- IrSbSe (P21/c), fixed IrSbTe cell: HSE06 calculated band gap Eg 0.65 eV
- Ag3AsS4 (silver thioarsenate) (Pmn21), [100]–[010] shear strain: +6.75%: HSE06 calculated band gap Eg 1.68 eV
- CoRh4Si2 (R-3m), 120° spiral magnetic order: HSE06 calculated band gap Eg 0.00 eV
- Cu3Ag2Ru (P3m1): WC calculated band gap Eg 0.00 eV
- WOs3P6Sb2 (Cm), on the lattice of WMo3P6Sb2: OFR2 calculated band gap Eg 0.00 eV
- InSc2S (R3m): HSE06 calculated band gap Eg 0.00 eV
- W5Mo2 (R-3m): WC calculated band gap Eg 0.00 eV
- pyrochlore bismuth stannate (Fd-3m): HSE06 calculated band gap Eg 3.86 eV [lab value: Bi2Sn2O7 (phase not stated): optical gap 2.75 eV (Tauc plot, hydrothermal powder, UV-vis diffuse reflectance)]
- AlPd7 (I4/mmm), fixed Ag7Al cell: r2SCAN calculated band gap Eg 0.00 eV
- C20H8S2 (P21/c): HSE06+D3(BJ) calculated band gap Eg 2.56 eV
- Ru2Ni4CoSi4 (P3m1), fixed CoNi4Ru2Ge4 cell: PBEsol calculated band gap Eg 0.00 eV
- chalcopyrite copper gallium sulfide, +1.5% uniaxial strain parallel to [100]: HSE06 calculated band gap Eg 2.17 eV [lab value: unstrained CuGaS2 (chalcopyrite, I-42d): band gap 2.53 eV (298 K, direct)]
- Hf2CoAl4 (Cm), on the lattice of Ti2CoAl4: HSE12s calculated band gap Eg 0.00 eV
- MoMgN2 (P63/mmc): HSE06 calculated band gap Eg 1.26 eV
- xenotime-type lutetium phosphate: PBEsol calculated band gap Eg 5.93 eV [lab value: optical gap 8.6 eV (host exciton creation energy)]
- GaTaO4 (gallium tantalate) (Imm2): HSE06 calculated band gap Eg 4.03 eV [lab value: GaTaO4 (P2/c): band gap 4.61 eV (powder, diffuse reflectance)]